Calculated properties

We ran DFT-PBE on TaBiCa2O6 (space group I4/m) and found that its volume is 14 Å³ per atom.
When PbGe2SiO8 (space group P3m1) is calculated with DFT-PBEsol, the volume is 22 Å³ per atom.
We ran DFT-PBE on gallium arsenide (GaAs) (space group P6_3/mmc) and found that its volume is 20 Å³ per atom. As measured, GaAs (F-43m) has a volume of 22.59 Å³/atom (diffraction).
We ran GFN1-xTB (tight binding) on AlGa2PAs2 (space group P3m1) (biaxial ε_∥ = +0.75%, (11-20) plane) and found that its volume is 23 Å³ per atom.